Calculated properties

Within DFT (PBEsol), MgCdZn2O4 (P3m1) (-2% uniaxial strain along [1-100]) is found to have a V/N of 12.8 Å³/atom.

HfNb2TiO8 (Pm) (at 8 GPa) was studied in MACE-MPA-0 (machine-learned potential), where its V/N equals 11.6 Å³/atom.

Within DFT (PBE), LuY3O6 (#146) ((0001)-plane biaxial strain: +1.2%) is found to have a V/N of 14.7 Å³/atom.

HgMoTa2 (#225) was studied in DFT (PBEsol), where its V/N equals 17.4 Å³/atom.

Pb2AlGaMn2 (#99) was studied in DFT (r2SCAN), where its V/N equals 20.6 Å³/atom.

TaYBr2Cl6 (#1) (uniaxially strained by +0.5% along [001]) was studied in PET-MAD-S 1.6+D3(BJ) (machine-learned potential), where its V/N equals 29.2 Å³/atom.

CSi5 (#187) ((0001)-plane biaxial strain: +1%) was studied in GFN1-xTB (tight binding), where its V/N equals 18.5 Å³/atom.

Within DFT (PBE), GeSi3 (#115) ((100)-plane biaxial strain: -3%) is found to have a V/N of 20.4 Å³/atom.

In experiments on YAlO3 (P63/mmc), the volume is 12.34 Å³/atom (diffraction). YAlO3 (yttrium monoaluminate) (#167) was studied in TPSS, where its V/N equals 10.2 Å³/atom.

HgPSe2 (#166) was studied in WC, where its V/N equals 21.6 Å³/atom.

Hf2VCN2 (P-3m1) was studied in DFT (r2SCAN) (remark: doubtful), where its V/N equals 10.9 Å³/atom.

Experimentally, unstrained In2Ge2O7 (C2/m) has a volume of 12.73 Å³/atom (300 K, diffraction). In2Ge2O7 (Fd-3m) (+1% biaxial strain in the (110) plane) was studied in MACE-MPA-0 (machine-learned potential), where its V/N equals 11.0 Å³/atom.

Within PET-MAD-S 1.6 (machine-learned potential), Ga3P2As (#44) is found to have a V/N of 21.1 Å³/atom.

Within GFN1-xTB (tight binding), Si4GeSn3 (#35) ((001)-plane biaxial strain: -0.8%) is found to have a V/N of 25.0 Å³/atom.

La2ScLuO6 (Pm) was studied in DFT (PBE), where its V/N equals 16.7 Å³/atom.

Sn3CuHf5 (#193) ((0001)-plane biaxial strain: +1%) was studied in DFT (r2SCAN), where its V/N equals 20.7 Å³/atom.

In the lab, HfSiO4 (I41/amd) shows a volume of 10.73 Å³/atom (diffraction). Within PET-MAD-S 1.6 (machine-learned potential), HfSiO4 (hafnium(IV) silicate) (#65) is found to have a V/N of 10.1 Å³/atom.

Ti3WSi4 (#25) ((010)-plane biaxial strain: +0.5%) was studied in PET-OMAD-S (machine-learned potential), where its V/N equals 14.6 Å³/atom.

Within CHGNet 0.3.0+D3(BJ) (machine-learned potential), HfZrBr4Cl4 (P2) is found to have a V/N of 28.2 Å³/atom.

Al7Ge2Si7 (P3m1) was studied in MACE-MPA-0 (machine-learned potential), where its V/N equals 22.9 Å³/atom.

Within PET-OMat-S+D3(BJ) (machine-learned potential), SnGeSiN4 (#8) ((001)-plane biaxial strain: -0.5%) is found to have a V/N of 10.4 Å³/atom.

In experiments on Bi (R-3m), the volume is 35.38 Å³/atom (diffraction). Within DFT (PBE), Bi (elemental bismuth) (#225) is found to have a V/N of 31.8 Å³/atom.

Within PBE+U, NiRbBO3 (#19) is found to have a V/N of 14.3 Å³/atom.

MoCrS4 (P-6m2) was studied in r2SCAN+rVV10, where its V/N equals 17.2 Å³/atom.

Si7C (#156) was studied in GFN1-xTB (tight binding), where its V/N equals 19.3 Å³/atom.

Ni7PdSi8 (#6) ((010)-plane biaxial strain: +1%) was studied in GFN1-xTB (tight binding) (remark: doubtful: it relaxed to a cell whose proportions differ from the given one's by over 8%), where its V/N equals 14.3 Å³/atom.

SnGe (#160) ((0001)-plane biaxial strain: -1.6%) was studied in GFN1-xTB (tight binding), where its V/N equals 28.0 Å³/atom.

Experimentally, unstrained Cu2ZnSnS4 (I-4) has a volume of 20.02 Å³/atom (293 K, diffraction). kesterite copper zinc tin sulphide (uniaxially strained by -0.8% along [001]) was studied in DFT (PBE), where its V/N equals 20.4 Å³/atom.

In2Sc5N7 (#71) was studied in PET-OMAD-S (machine-learned potential), where its V/N equals 11.5 Å³/atom.

Within PET-OMAD-S (machine-learned potential), ZnCdTe2 (#166) is found to have a V/N of 24.7 Å³/atom.

Measurements on unstrained CaSrSi (Pnma) find a volume of 30.63 Å³/atom (diffraction). Within DFT (PBEsol), CaSrSi (#62) ((001)-plane biaxial strain: -1%) is found to have a V/N of 29.0 Å³/atom.

Within DFT (PBEsol), Ge3Si3N8 (#6) (uniaxially strained by +1% along [001]) is found to have a V/N of 11.6 Å³/atom.